Simulation summary

MgSc2SiSe6 (R-3) was studied in OFR2, where its cell volume per atom equals 22.2 Å^3/atom.
In the lab, C10H7F2N3O (P-1) at ambient pressure shows a volume of 10.66 Å³/atom (294 K, diffraction). C10H7F2N3O (P-1) (at 1.5 GPa) was studied in SevenNet-0+D3(BJ) (machine-learned potential), where its cell volume per atom equals 9.0 Å^3/atom.
CsRbAuBr4 (Pmmm) was studied in MACE-MPA-0 (machine-learned potential), where its cell volume per atom equals 43.4 Å^3/atom.
ordered CrBr3.5Cl0.5 (Cm) was studied in rVV10, where its cell volume per atom equals 27.3 Å^3/atom.
In4AlP4Sb (Imm2) (-1.5% biaxial strain in the (001) plane) was studied in LAK, where its cell volume per atom equals 26.8 Å^3/atom.
ZrScTi2V2Ru2 (P-4m2) was studied in PET-OMat-S (machine-learned potential), where its cell volume per atom equals 16.6 Å^3/atom.
Experimentally, unstrained Na4HgP2 (R-3m) has a volume of 26.32 Å³/atom (diffraction). Within PET-OMat-S+D3(BJ) (machine-learned potential), Na4HgP2 (R-3m) (+0.75% uniaxial strain along [0001]) is found to have a cell volume per atom of 25.2 Å^3/atom.
Within HSE06, ScNaSnS4 (Imma) is found to have a cell volume per atom of 23.4 Å^3/atom.